Calculated properties

Ti₄C₂AsP (No. 187) by r2SCAN -> ρ_ph(300 K) in the ab plane 51.61 micro-ohm cm, e-ph resistivity at 300 K (I ∥ c) 62.51 micro-ohm cm, total EPC strength λ 0.740, average distance an electron travels between collisions at 300 K 2.659 nm
TiMo₅Sb₂ (No. 115), lattice parameters set to TiV₅Sb₂ values by r2SCAN -> ρ_ph(300 K) in the ab plane 13.59 micro-ohm cm, e-ph resistivity at 300 K (I ∥ c) 17.86 micro-ohm cm, total EPC strength λ 0.414, average distance an electron travels between collisions at 300 K 7.415 nm
CaYB₄ (No. 191), lattice parameters set to CaScB₄ values by r2SCAN -> ρ_ph(300 K) in the ab plane 18.26 micro-ohm cm, e-ph resistivity at 300 K (I ∥ c) 163.7 micro-ohm cm, total EPC strength λ 0.418, average distance an electron travels between collisions at 300 K 9.022 nm
SrPtGa₂Si (No. 107), lattice parameters set to SrPtAl₂Si values by r2SCAN -> ρ_ph(300 K) in the ab plane 17.68 micro-ohm cm, e-ph resistivity at 300 K (I ∥ c) 20.20 micro-ohm cm, total EPC strength λ 0.482, average distance an electron travels between collisions at 300 K 7.638 nm
RuNi₃Si₈ (No. 221), +2.4% (001) biaxial strain by PBEsol -> ρ_ph(300 K) in the ab plane 13.78 micro-ohm cm, e-ph resistivity at 300 K (I ∥ c) 14.29 micro-ohm cm, total EPC strength λ 0.249, average distance an electron travels between collisions at 300 K 15.37 nm
Sc₆Al₂CN (No. 225), [111] axis strained by +2.4%, remaining dimensions unchanged by PBEsol -> ρ_ph(300 K) in the ab plane 23.22 micro-ohm cm, e-ph resistivity at 300 K (I ∥ c) 23.15 micro-ohm cm, total EPC strength λ 0.106, average distance an electron travels between collisions at 300 K 13.81 nm
NiCu₅ (No. 187) by PBEsol -> ρ_ph(300 K) in the ab plane 2.529 micro-ohm cm, e-ph resistivity at 300 K (I ∥ c) 3.879 micro-ohm cm, total EPC strength λ 0.125, average distance an electron travels between collisions at 300 K 28.41 nm
alpha-calcium, uniaxially strained by +3% along [111] by PBEsol -> ρ_ph(300 K) in the ab plane 10.01 micro-ohm cm, e-ph resistivity at 300 K (I ∥ c) 9.504 micro-ohm cm, total EPC strength λ 0.154, average distance an electron travels between collisions at 300 K 15.44 nm [observed: unstrained Ca (Fm-3m): resistivity 3.36 μΩ cm (electrical conductivity), resistivity 3.5 μΩ cm (293 K)]
YNiGa₂ (No. 166), lattice parameters set to YNiSi₂ values by PBEsol -> ρ_ph(300 K) in the ab plane 15.72 micro-ohm cm, e-ph resistivity at 300 K (I ∥ c) 50.54 micro-ohm cm, total EPC strength λ 0.394, average distance an electron travels between collisions at 300 K 7.127 nm
CaPtAs (P-6m2) by r2SCAN -> ρ_ph(300 K) in the ab plane 18.47 micro-ohm cm, e-ph resistivity at 300 K (I ∥ c) 92.52 micro-ohm cm, total EPC strength λ 0.610, average distance an electron travels between collisions at 300 K 5.522 nm [observed: CaPtAs (tetragonal noncentrosymmetric CaPtAs type, I41md): electron–phonon coupling constant 0.5 (ceramic, by McMillan's formula, specific heat and Tc)]
Ta2GaC (R-3m) by r2SCAN -> ρ_ph(300 K) in the ab plane 30.53 micro-ohm cm, e-ph resistivity at 300 K (I ∥ c) 35.69 micro-ohm cm, total EPC strength λ 0.851, average distance an electron travels between collisions at 300 K 3.857 nm
YCoNiB₂ (No. 119) by r2SCAN -> ρ_ph(300 K) in the ab plane 19.92 micro-ohm cm, e-ph resistivity at 300 K (I ∥ c) 13.82 micro-ohm cm, total EPC strength λ 0.329, average distance an electron travels between collisions at 300 K 8.362 nm
Ti6InGa (P-6m2) by PBEsol (remark: doubtful) -> ρ_ph(300 K) in the ab plane 105.4 micro-ohm cm, e-ph resistivity at 300 K (I ∥ c) 38.89 micro-ohm cm, total EPC strength λ 0.285, average distance an electron travels between collisions at 300 K 4.423 nm
PtPd (I41/amd) by PBEsol -> ρ_ph(300 K) in the ab plane 11.35 micro-ohm cm, e-ph resistivity at 300 K (I ∥ c) 16.17 micro-ohm cm, total EPC strength λ 0.435, average distance an electron travels between collisions at 300 K 5.109 nm
Hf₂TiCN₂ (No. 139) by r2SCAN -> ρ_ph(300 K) in the ab plane 11.32 micro-ohm cm, e-ph resistivity at 300 K (I ∥ c) 36.69 micro-ohm cm, total EPC strength λ 0.457, average distance an electron travels between collisions at 300 K 7.284 nm
PdNiSi (No. 129) by r2SCAN -> ρ_ph(300 K) in the ab plane 9.684 micro-ohm cm, e-ph resistivity at 300 K (I ∥ c) 10.42 micro-ohm cm, total EPC strength λ 0.122, average distance an electron travels between collisions at 300 K 28.63 nm